{"formula": "monoclinic CuCo2", "sg": "C2/m", "xc": "PET-OMat-S (machine-learned potential)", "heat of formation [eV/atom]": 0.10}
{"formula": "wurtzite MgTe", "case": "(0001) biaxial strain, ε = +0.5%", "measured": "unstrained MgTe (P63mc): a = 4.54, c = 7.395 Å; unstrained MgTe (wurtzite, P63mc): density = 3.85 g/cm³", "xc": "PBE", "unit-cell edge length a [angstrom]": 4.631, "c-axis lattice parameter [angstrom]": 7.470, "theoretical density [g/cm3]": 3.637, "avg. NN distance rNN [angstrom]": 2.824, "minimum distance from Mg to its nearest neighbors [angstrom]": 2.824, "d_max from Mg to its first coordination shell [angstrom]": 2.824}
{"formula": "alpha-Ga4GeO8", "sg": "C2/m", "case": "-1% biaxial strain in the (010) plane", "xc": "PBE+D3", "orientationally averaged effective hole mass (harmonic average) [m_e]": 3.140}
{"formula": "orthorhombic MgHf2Ti", "sg": "Pmm2", "xc": "SevenNet-0 (machine-learned potential)", "cell volume per atom [Å³/atom]": 21.0}
{"formula": "Pt4SiGe", "sg": "P-6m2", "xc": "PBEsol", "heat of formation [eV/atom]": -0.35}
{"formula": "orthorhombic NiCrO4", "sg": "Cmcm", "case": "(001) biaxial strain, ε = +1.6%", "xc": "PBE0", "max. atomic spin moment ms [μ_B]": 1.616}
{"formula": "tetragonal Au2ClBr", "sg": "I41md", "xc": "SevenNet-0+D3(BJ) (machine-learned potential)", "heat of formation [eV/atom]": -0.21}
{"formula": "cubic Ru2Cu", "sg": "Fm-3m", "case": "cell parameters taken from Al2Cu", "xc": "PBE", "remark": "without LO-TO splitting", "highest-frequency Γ mode without LO–TO splitting [cm⁻¹]": 256}
{"formula": "Zr3C", "sg": "P6322", "xc": "LDA", "DOS within ~0.2 eV of EF [states/eV per atom]": 0.965}
{"formula": "monoclinic LaLuTa2O8", "sg": "P2", "case": "cell parameters taken from YLuTa2O8", "xc": "PBEsol", "calculated lowest direct band-gap energy E_dir [eV]": 4.157}
{"formula": "cubic LiNb2O4", "sg": "Fd-3m", "xc": "r2SCAN", "calculated energy gap [eV]": 0.00}
{"formula": "orthorhombic W2S3Te", "sg": "Imm2", "xc": "PBE+D3(BJ)", "orientationally averaged effective hole mass (harmonic average) [m_e]": 1.485}
{"formula": "cubic Pd2Si", "sg": "Fm-3m", "xc": "LDA", "lowest ω_opt(Γ) (< 0 if imaginary) [cm⁻¹]": 197.0}
{"formula": "LN-type ZnSnO3", "measured": "band gap = 3.4 eV", "xc": "PBE", "calculated energy gap [eV]": 1.06}
{"formula": "gamma-Mg2GeO4", "case": "(110) biaxial strain, ε = -1%", "measured": "unstrained Mg2GeO4 (Fd-3m): highest zone-centre phonon = 777 cm⁻¹ (powder, Raman)", "xc": "PBEsol", "remark": "without LO-TO splitting", "highest-frequency Γ mode without LO–TO splitting [cm⁻¹]": 758}
{"formula": "monoclinic CoNi3Ge2Si2", "sg": "Pm", "case": "uniaxially strained by +1.5% along [010]", "xc": "PBE", "DOS within ~0.2 eV of EF [states/eV per atom]": 0.304}
{"formula": "monoclinic In2GaN3", "sg": "Cm", "case": "uniaxially strained by -2.4% along [001]", "xc": "PET-MAD-S 1.6+D3(BJ) (machine-learned potential)", "E(ε) − E(0) [meV/atom]": 4.196, "uniaxial stress σ (positive in tension) [GPa]": -3.938}
{"formula": "orthorhombic HfTi3O8", "sg": "Immm", "case": "uniaxially strained by -1% along [010]", "xc": "PBE", "d_max from Hf to its first coordination shell [angstrom]": 2.083, "mean transverse strain ε_trans [%]": 0.111}
{"formula": "hexagonal TaSb", "sg": "P63/mmc", "xc": "PET-OMat-S (machine-learned potential)", "lowest ω_opt(Γ) (< 0 if imaginary) [cm⁻¹]": 110.9}
{"formula": "rutile-type NiF2", "case": "ε_biax = +3% in the (001) plane, all other strains zero", "xc": "PBEsol", "remark": "doubtful", "avg. NN distance rNN [angstrom]": 2.006, "minimum distance from Ni to its nearest neighbors [angstrom]": 2.006, "d_max from Ni to its first coordination shell [angstrom]": 2.031}
{"formula": "monoclinic ZrNb5", "sg": "P2/m", "xc": "PBE", "cell volume per atom [Å³/atom]": 18.9}
{"formula": "cubic LiBr", "sg": "Fm-3m", "case": "cell parameters taken from LiCl", "measured": "unstrained LiBr (rock salt, Fm-3m): band gap = 7.6 eV (mostly low-temperature values)", "xc": "GW (G0W0@PBE)", "calculated lowest direct band-gap energy E_dir [eV]": 8.310}
{"formula": "rhombohedral RuCo3Ni", "sg": "R3m", "xc": "r2SCAN+rVV10", "magnetic moment [Bohr magnetons per atom]": 1.32}
{"formula": "hexagonal CaH2", "xc": "r2SCAN", "remark": "doubtful: it includes the strain energy of another functional's geometry", "structural energy difference relative to the Pnma form [meV/atom]": 62.57}